First-principles data

a 4-atom Cu cluster on Ag(111), lowest form found, unreacted with the surface / RPBE (remark: the same calculation in r2SCAN+rVV10 missed its lab check) / binding energy per atom relative to isolated adatoms (positive = bound): 0.31 eV / energy cost of splitting off one atom as an isolated adatom: 0.57 eV / ΔE per atom relative to bulk metal: 0.78 eV / E$_b$ = (E$_{slab}$ + n E$_{atom}$ − E$_{cluster}$/slab)/n: 2.26 eV / fragmentation energy into adsorbed clusters of 2 and 2 atoms: 0.85 eV
near-interface Si vacancy in HfO$_2$/Si(001), 1.7 Å into the Si from interface 1, the upper (001) face of Si against HfO2, at a site bonded to 4 Si, Fermi level at the VBM of Si, against Si / HISS (remark: one site in one model; includes a wider rearrangement of the stack; not converged with the cell's size; not checked against measurements) / ΔE$_f$, charge state +2: 2.19 eV / ΔE$_f$, charge state +1: 2.36 eV
cubic ruthenium aluminide (RuAl) in Pm-3m, Mn on Al's site at the antiphase boundary on (110), with a shift of 1/2[1-11], after sliding sideways from the ideal structure / RPBE on r2SCAN geometries (remark: not checked against measurements) / E$_{seg}$ at the site nearest the fault plane, negative for binding: 0.025 eV
the reaction Mo(OH)N* → MoN* + OH* on Mo/N-terminated β-Mo2N(001) / rev-vdW-DF2 / d(Mo–O) at the transition state for the bond being cleaved: 2.87 angstrom / modulus of the imaginary harmonic frequency of the transition structure on a rigid slab: 188 cm^-1 / transition-state net Bader charge of the adsorbate: -1.01 e / ΔE$_{ZPE}$‡ for the forward reaction: -0.01 eV
TS2 for Si–O cleavage in Si(OH)F$_2$-OSiH$_3$ (SiO$_2$ cluster model) by H$_3$PO$_4$ + H$_3$O⁺ in water, 3 further explicit waters, etchant at 1 mol/L, its parts already together, associative path; at this point: H transfer / B3LYP-D4/C-PCM / Si-O bond distance (bond to the leaving group): 1.832 angstrom / magnitude of the imaginary wavenumber: 467 cm^-1
amorphous Ga-Zn oxide (Ga:Zn = 1:5), O atom (bonded to 4 Zn; 3.94 Å from the defect) at interstitial H (charge -1; as H on metal; nearest metals Zn at 1.7 Å, Zn at 1.8 Å, Zn at 2.6 Å, Zn at 3.3 Å and Zn at 3.3 Å) / LAK on r2SCAN geometries (remark: such values missed their lab check; a learned potential made the glass; usually not the lowest form at this charge) / electric quadrupole coupling constant C_Q of the O-17 nucleus: 2.39 MHz
N-decorated (10-12)[1-210] symmetric tilt grain boundary in hcp Ru, interstitial, 2.92 solute atoms per nm² / r2SCAN + Landauer transport (remark: this method missed its lab check on pure metals' clean boundaries; may not be converged) / ΔRA relative to the clean boundary: -0.018 fΩ m² / areal resistance: 0.526 fΩ m² / mean electron reflection probability: 47.8 % / Landauer conductance per unit area: 0.9078 ×10¹⁵ S/m²
monoclinic HfO2 in P21/c, As on O's site, charge +2, spin 1/2, on the O site with 3 Hf at a mean 2.08 Å, about C1 symmetry, nucleus: O with 1 As at 1.91 Å and 3 Hf at 2.19 to 2.21 Å, 1.91 Å from the atom with the most spin / DD-PBE0 on HSE06 geometries (remark: this charge is never the stable one) / ¹⁷O A$_{iso}$: -21.4 MHz / A$_{dip}$(¹⁷O) (A∥ = A$_{iso}$ + 2A_dip): -10.5 MHz / ¹⁷O C$_Q$: -4.41 MHz / integrated spin magnetization in the atom's Voronoi volume: 0.061 electrons
the reaction SiI2OCH(CH2N(CH3)2)(CH3)* → SiIOCH(CH2N(CH3)2)(CH3)* + I* on Ni-terminated δ-Ni2Si(100) (axes b < a < c) / RPBE//rev-vdW-DF2 / transition-state energy relative to the adsorbed reactant: 0.14 eV
the reaction Ir(acac)3(g) + 9/2 N2H4(g) → Ir(s) + 9 HCN(g) + 6 CO(g) + 15 H2(g), acac: acetylacetonate / rev-vdW-DF2 (remark: this method missed its lab check, putting depositions too far uphill) / electronic reaction energy ΔE$_r$: 19.59 eV / reaction free energy at 200 °C with each gas at 1 bar: -1.37 eV / reaction free energy at 300 °C with each gas at 1 bar: -4.84 eV / reaction free energy at 400 °C with each gas at 1 bar: -8.34 eV
an O vacancy in amorphous In-Ga-Zn oxide (In:Ga:Zn = 1:3:2), Fermi level at the conduction band minimum, against ½O2 / HSE06 (relaxed in HSE06) (remark: a learned potential made the glass; not checked against measurements) / standard deviation of the formation energy over sites, charge state +2: 0.65 eV / standard deviation of the formation energy over sites, charge state 0: 0.38 eV
wurtzite gallium nitride, vacancy-assisted diffusion of substitutional oxygen on nitrogen sites, path: the lowest for long-range travel within one plane, charge +2 / r2SCAN (remark: the pair may not be bound; a rival form or path lies close; it may have changed its form; not checked against measurements) / hopping barrier for (001) biaxial strain of +2%: 3.737 eV
hydrogenated amorphous silicon nitride (a-SiN:H, 20 at.% H, Si$_{44}$N$_{62}$H$_{26}$ supercell), one triplet O2 molecule, at one cell's lowest site, centred 2.03 Å from the nearest atom of the undisturbed glass, closest contact O to H 1.89 Å, at rest / r2SCAN+rVV10 (remark: the glass is a bond-switching model; the search can miss sites where the gas takes an electron or reacts) / net Bader charge on the molecule: -0.13 e / ratio of the molecule's spin magnetic moment to its gas-phase value: 0.94 / molecular bond length d: 1.234 angstrom / maximum displacement d$_{max}$ of any glass atom: 0.33 angstrom / deformation energy of the glass: 0.08 eV
the reaction 1/2 NiSi(s) + SiH2Cl2(g) → 1/2 NiSi2(s) + 1/2 SiCl4(g) + H2(g) / RPBE//rev-vdW-DF2 (remark: not checked against measurements) / electronic reaction energy ΔE$_r$: 0.04 eV / reaction free energy at 200 °C with each gas at 1 bar: -0.15 eV / reaction free energy at 300 °C with each gas at 1 bar: -0.18 eV / reaction free energy at 400 °C with each gas at 1 bar: -0.21 eV
CuAl2 in I4/mcm, B on Cu's site / r2SCAN + defect scattering theory (remark: not checked against measurements) / direction-averaged residual resistivity per atomic percent in the dilute limit: 3.10 μΩ cm per at.% / residual resistivity increase per at.% of defects along [100], dilute limit: 3.29 μΩ cm per at.% / c-axis residual resistivity per atomic percent in the dilute limit: 2.74 μΩ cm per at.%
[TiO(HPO$_4$)(H$_2$O)$_4$] species in an aqueous medium, distorted octahedral, singlet, ligand bound by 1 phosphoryl O, protonated at phosphoryl O; ligand, in any protonation state: phosphate / B3LYP-D4/C-PCM with no outer waters / bond length from Ti to the ligand's phosphoryl O: 1.913 Å / bond distance between titanium and the oxo oxygen: 1.639 angstrom / shortest bond distance between titanium and an aqua ligand: 2.093 angstrom / max. titanium–water bond length r(Ti–O$_w$): 2.358 angstrom
reaction TiBr4* + Si* → TiBr3* + SiBr* on Si/Ti-terminated C54-TiSi2(131) (axes a < b < c) / RPBE//rev-vdW-DF2 / activation energy relative to the separately adsorbed reactants: 1.08 eV
amorphous In-Ga-Zn-O (In:Ga:Zn = 1:1:4), Zn atom (neighbours O at 1.94, 1.97 and 2.00 Å; nearest metal Zn at 2.95 Å; 1.91 Å from the defect) with the most spin in its sphere at an O vacancy (charge +1; the missing O was bonded to 4 Zn; nearest metals Zn at 1.8 Å, Zn at 1.9 Å, Zn at 2.0 Å, Zn at 3.0 Å and Zn at 3.3 Å) / HSE06 on r2SCAN geometries (remark: not checked against measurements; a learned potential made the glass; it may ionize in a larger cell; the isotropic part lacks core polarization; this form is never the stable one in HSE06) / ⁶⁷Zn Fermi contact coupling constant: 426 MHz / ⁶⁷Zn hyperfine tensor eigenvalue closest to zero: 416 MHz / intermediate-magnitude ⁶⁷Zn A-tensor principal component: 417 MHz / principal ⁶⁷Zn HFCC (largest in magnitude): 443 MHz
amorphous InGaZnO4 (cooled at 270 K/ps), O atom (bonded to 1 In, 2 Ga and 1 Zn; 2.88 Å from the defect) at interstitial H (charge -1; as H on metal; nearest metals Zn at 1.6 Å, In at 2.1 Å, Ga at 2.3 Å, Ga at 2.9 Å and Ga at 3.0 Å) / r2SCAN (remark: such values missed their lab check; a learned potential made the glass; usually not the lowest form at this charge) / electric quadrupole coupling constant C_Q of the O-17 nucleus: -3.14 MHz / EFG asymmetry parameter η: 0.42
ZnEt2 adsorbed on hydroxylated monoclinic ZrO2(-111), with 4.5 bridging OH per nm², coverage 0.75 per nm², intact / ωB97M-V//r2SCAN+rVV10 (remark: not checked against measurements; a bond of the surface opens) / adsorption energy (negative if bound): -1.56 eV
tetragonal BaPt$_2$Cd$_4$ in P4$_2$/mnm / r2SCAN / unit-cell parameter a: 8.445 angstrom / cell parameter along the c axis: 4.455 angstrom; vs experiment: a = 8.372, c = 4.462 Å (293 K, diffraction)
the aqueous equilibrium [Ni(SO4)(H2O)5] ⇌ [Ni(SO4)(OH)(H2O)4]⁻ + H⁺, ligand, in any protonation state: sulfate / PBE0-D3(BJ)/SMD//B3LYP-D4 with no outer waters and a literature proton hydration energy (remark: the same calculation in ωB97M-V/SMD missed its lab check; the method's mean absolute error on like measurements is 4.1 log units) / negative base-10 logarithm of the acid dissociation constant at 25 °C: 15.0
gas-phase dissociation Rh(MeCp)(C4H6)⁺ → Rh(MeCp)⁺ + 1,3-C4H6, ligand: butadiene / ωB97M-V//ωB97X-D3(BJ) (remark: not checked against measurements) / ΔE of dissociation at 0 K: 2.77 eV
amorphous In-Ga-Zn-O (In:Ga:Zn = 3:1:2), O atom (bonded to 1 In, 1 Ga and 1 Zn; 3.04 Å from the defect) at an O vacancy (charge +2; the missing O was bonded to 2 In and 1 Ga; nearest metals In at 2.3 Å, In at 2.4 Å, Ga at 2.6 Å, Zn at 3.4 Å and Ga at 3.5 Å) / HSE06 on r2SCAN geometries (remark: such values missed their lab check; a learned potential made the glass) / electric quadrupole coupling constant C_Q of the O-17 nucleus: 5.25 MHz
SnSe$_2$(1L)/Ga$_2$Se$_3$(1L) stack (polar Ga$_2$Se$_3$, α-In$_2$Se$_3$ prototype), 1×1 on 1×1 cells, the polar layer strained to fit, the polar layer's dipole towards SnSe2, which lies on its fourfold side / rev-vdW-DF2 (remark: not checked against measurements; rough, as the gap is nearly or fully closed) / VBM energy with the top-side vacuum level set to zero: -5.470 eV / conduction-band minimum (CBM) measured from the upper-surface vacuum level: -5.460 eV
bond breaking in a free LaH molecule to give neutral La and H atoms / PBE0-D3(BJ)//ωB97X-D3(BJ) (remark: not checked against measurements; includes a large, rough spin-orbit shift; an atom's spin-orbit lowering may be too small) / bond strength (BDE, 0 K): 2.61 eV
amorphous In-Ga-Zn-O (In:Ga:Zn = 4:2:3), In atom (neighbours O at 2.15, 2.16, 2.16, 2.28 and 2.35 Å; H at 1.93 Å; nearest metal Ga at 3.14 Å; 1.93 Å from the defect) at an O vacancy holding two H (charge +2; as one H on metal and a hydroxyl; the missing O was bonded to 4 In; nearest metals In at 2.1 Å, In at 2.3 Å, In at 2.6 Å, In at 2.6 Å and In at 3.3 Å) / r2SCAN (remark: not checked against measurements; a learned potential made the glass; without the cell's charged background, about 0.2 eV higher per unit of positive charge; with the core hole its sign may differ) / initial-state ΔBE(In 1s) vs. the In mean in the defect-free film: 0.40 eV / initial-state contribution to the In 1s binding energy shift, referenced to the same atom with no defect present: 0.41 eV
amorphous Al2O3 with 7.2 OH per nm², reaction [C6H5S]* + MoCl5 → Cl* + [C6H5S]MoCl4 at a full inhibitor layer of benzenethiol (bound by PhSH + OH* → C6H5S* + H2O; 2.7 per nm²), 1.11 nm² cell, gas at 10 Pa / transition-state theory on r2SCAN+rVV10 (remark: not checked against measurements; a higher saddle may lie on the way; a lower path may exist; from a constrained structure, not a true saddle; in the adsorbed product the ligand only bridges to the surface; one patch of a glass that a learned potential made; the slab has a lower form; the top may be a constrained point on the way into the layer; with estimated vibrations) / log10 k$_r$ (reverse reaction, k$_r$ in s⁻¹) at 400 °C: 7.0
NH$_2$- and NH-covered beta-phase Si$_3$N$_4$(0001) (6.0 and 6.0 per nm², respectively), surface N atom (bonded to H and Si, and to Si of the adsorbate; donating an H bond to N; level with the adsorbate-free surface's top heavy atom) beside the adsorbed product of the step N-H* + SiH2(NEt2)2 → N-SiH2(NEt2)* + HNEt2, coverage 0.67 per nm² / PBEsol ΔSCF on r2SCAN+rVV10 geometries (remark: its lab check passed, but had no case like this; the product may have lower forms) / N 1s core ionization energy (relative to the vacuum level of the surface with no adsorbate, calibrated using one experimental peak): 401.49 eV / XPS chemical shift of N 1s from the substrate component: 0.94 eV
gas-phase dissociation SnMeI → SnI + CH3 / PBE0-D3(BJ)//ωB97X-D3(BJ) (remark: not checked against measurements) / bond strength (BDE, 0 K): 2.24 eV
loss of one H atom from adsorbed Mo(C$_2$H$_5$)I$_3$ to the Mo(110) surface, leaving Mo(C$_2$H$_4$)I$_3$* and H* / harmonic transition-state theory on r2SCAN+rVV10//rev-vdW-DF2 (remark: the same calculation in rev-vdW-DF2 missed its lab check on barriers) / log10 of the forward rate constant in s⁻¹ at 200 °C: 7.1 / log10 of the forward rate constant in s⁻¹ at 300 °C: 8.0 / log10 of the forward rate constant in s⁻¹ at 400 °C: 8.7 / log10(k$_{rev}$/s⁻¹) at 300 °C, per site at unit coverages: 0.5
gas-phase dissociation MoMe(CO) → Mo(CO) + CH3 / ωB97M-V//ωB97X-D3(BJ) (remark: not checked against measurements) / bond strength (BDE, 0 K): 2.72 eV